{"compound": "orthorhombic Mg2O4Si", "space_group": "Cmc21, #36", "measured": "Mg2O4Si (Pnma): volume = 10.37 Å³/atom (diffraction)", "method": "r²SCAN", "volume [Å³ per atom]": 8.7}
{"compound": "tetragonal AuCo2Hf", "space_group": "P4/mmm, #123", "method": "r²SCAN", "density of states within about 0.2 eV of the Fermi level [states/eV per atom]": 0.313, "mean Fermi velocity [10⁵ m/s]": 3.456, "spin polarisation near the Fermi level [%]": -61.86, "largest spin moment on one atom [μB]": 0.769}
{"compound": "orthorhombic Al2NiRh", "space_group": "Pmma, #51", "method": "PBEsol", "resistivity at 300 K [μΩ cm]": 10.0}
{"compound": "Ta2Ga", "space_group": "P63/mmc", "method": "PBEsol", "density of states within about 0.2 eV of the Fermi level [states/eV per atom]": 0.723, "shear modulus (Hill average) [GPa]": 53.67, "Young's modulus (Hill average) [GPa]": 147.4, "elastic constant C11 [GPa]": 274.3, "elastic constant C12 [GPa]": 203.4, "elastic constant C13 [GPa]": 98.11}
{"compound": "tetragonal Cu2HgS4Sn", "space_group": "I-42m, #121", "method": "PBEsol", "remark": "without LO-TO splitting", "top optical phonon [cm⁻¹]": 337}
{"compound": "tetragonal Cl4CsGeRb", "space_group": "I4mm, #107", "method": "HISS", "volume [Å³ per atom]": 33.2}
{"compound": "HfSnS4", "space_group": "P3m1", "system": "+0.75% biaxial strain in the (0001) plane", "method": "vdW-DF-C09", "energy relative to the unstrained cell [meV/atom]": 1.220, "mean in-plane stress, positive in tension [GPa]": 1.141}
{"compound": "hexagonal Pd2Si", "measured": "formation enthalpy = -240.2 kJ/mol", "method": "HSE06", "energy of formation [eV per atom]": -0.87}
{"compound": "tetragonal CsRbTe", "space_group": "P4/nmm, #129", "system": "+3% equibiaxial strain in (001), other strain components zero", "method": "WC", "theoretical smallest direct gap [eV]": 1.850}
{"compound": "hexagonal Au2Ga2HfLa", "space_group": "P-6m2, #187", "method": "r²SCAN", "volume [Å³ per atom]": 20.9}
{"compound": "orthorhombic AlGaNiRu", "space_group": "Pmmm, #47", "method": "PBEsol", "energy of formation [eV per atom]": -0.57}
{"compound": "trigonal F2HK3", "space_group": "P-3m1, #164", "method": "LDA", "bulk modulus [GPa]": 32}
{"compound": "zinc-blende CdSe", "space_group": "F-43m", "measured": "CdSe (P63mc): thermal conductivity = 0.063 W/(cm K) (300 K)", "method": "r²SCAN", "mean lattice thermal conductivity at 300 K [W/(m K)]": 9.099, "mean lattice thermal conductivity at 300 K with a single isotope of each element [W/(m K)]": 9.446}
{"compound": "rhombohedral Al2As4In5Sb3", "space_group": "R3m, #160", "method": "SevenNet-l3i5 (machine-learned potential)", "bulk modulus [GPa]": 46}
{"compound": "tetragonal AgGa6Zn", "space_group": "P4/mmm, #123", "method": "PET-OMat-S (machine-learned potential)", "lowest optical phonon at the zone centre (negative if imaginary) [cm⁻¹]": 30.39}
{"compound": "delta-AuSn", "measured": "volume = 22.35 Å³/atom (diffraction)", "method": "WC", "volume [Å³ per atom]": 23.0}
{"compound": "tetragonal CdCo2Pt8Zn", "space_group": "I4/mmm, #139", "method": "PBEsol+DMFT", "largest lasting moment of a d shell in the paramagnet [μB]": 1.696, "largest instantaneous moment of a d shell [μB]": 1.984, "mass enhancement of the quasiparticles": 3.092}
{"compound": "monoclinic AgGaSTe", "space_group": "Cc, #9", "method": "PBEsol", "lattice constant a [Å]": 8.427, "lattice constant b [Å]": 8.441, "lattice constant c [Å]": 6.903, "density [g/cm³]": 5.594, "mean distance to the nearest neighbour [Å]": 2.432, "β of the conventional cell [°]": 125.4}
{"compound": "orthorhombic CuRuY", "space_group": "Imma, #74", "system": "+2% equibiaxial strain in (001), other strain components zero", "method": "r²SCAN", "density of states within about 0.2 eV of the Fermi level [states/eV per atom]": 0.634, "energy relative to the unstrained cell [meV/atom]": 12.89, "mean in-plane stress, positive in tension [GPa]": 5.742}
{"compound": "tetragonal PtS", "space_group": "P42/mmc, #131", "measured": "optical gap = 0.8 eV (300 K, direct)", "method": "HSE06", "theoretical band gap [eV]": 1.64}
{"compound": "CaScZn4", "space_group": "Pmmm", "system": "+2% biaxial strain in the (001) plane, other dimensions held", "method": "r²SCAN", "remark": "without LO-TO splitting", "top optical phonon [cm⁻¹]": 215}
{"compound": "KBaSeI", "space_group": "P4/mmm", "method": "LDA", "theoretical band gap [eV]": 2.00}
{"compound": "tetragonal As2CaCs2Mg", "space_group": "P-4m2, #115", "method": "PBEsol", "long-wavelength refractive index (mean over directions)": 2.622}
{"compound": "V3Au5", "space_group": "Amm2", "method": "r²SCAN", "net moment [μB per atom]": 0.87}